Calculated properties

rock-salt barium sulphide (space group Fm3̄m) / DFT-PBEsol / m.p.: 2174 K; vs experiment: melting point = 2473 K (cubic)
rock-salt lithium chloride / DFT-r2SCAN / m.p.: 807.4 K; vs experiment: melting point = 605 °C (NaCl structure)
antifluorite magnesium plumbide, at 3 GPa / DFT-r2SCAN / m.p.: 815.0 K; vs experiment: Mg2Pb (Fm-3m) at ambient pressure: melting point = 823 K (by thermal analysis)
C15 Zn₂Zr / DFT-PBEsol / m.p.: 1392 K / Hill-averaged Poisson ratio: 0.287 / polycrystalline P-wave velocity: 5.058 km/s / transverse wave speed cT in a polycrystalline solid: 2.766 km/s / elastic Debye temperature θD: 363.6 K; vs experiment: melting point = 1454 K (fcc), Debye temperature = 327 K (cubic Laves, MgCu2 type, calorimetric, low-temperature heat capacity)
α2-GaTi₃ / DFT-r2SCAN / m.p.: 1518 K
hexagonal lanthanum(III) chloride / DFT-r2SCAN / m.p.: 882.4 K; vs experiment: melting point = 862 °C (hexagonal)
rock-salt strontium sulphide / DFT-r2SCAN / m.p.: 2638 K; vs experiment: melting point = 2227 °C (cubic)
chalcopyrite AGSe / DFT-r2SCAN / m.p.: 1112 K; vs experiment: melting point = 856 °C (chalcopyrite)
rock-salt sodium fluoride (space group Fm3̄m), at 8 GPa / DFT-r2SCAN / m.p.: 1874 K; vs experiment: NaF (NaCl type, Fm-3m) at ambient pressure: melting point = 1261 K
chalcopyrite silver gallium telluride / DFT-PBEsol / m.p.: 788.5 K; vs experiment: melting point = 717 °C
B2 cesium bromide, at 1.5 GPa / DFT-r2SCAN / m.p.: 1361 K; vs experiment: CsBr (simple cubic, Pm-3m) at ambient pressure: melting point = 636 °C
rhombohedral antimony, at 3 GPa / DFT-PBEsol / m.p.: 759.6 K / average vF: 6.937 10⁵ m/s; vs experiment: Sb (trigonal, R-3m) at ambient pressure: melting point = 903.78 K
B1 lithium bromide, at 0.5 GPa / DFT-r2SCAN / m.p.: 863.0 K; vs experiment: LiBr (Fm-3m) at ambient pressure: melting point = 822 K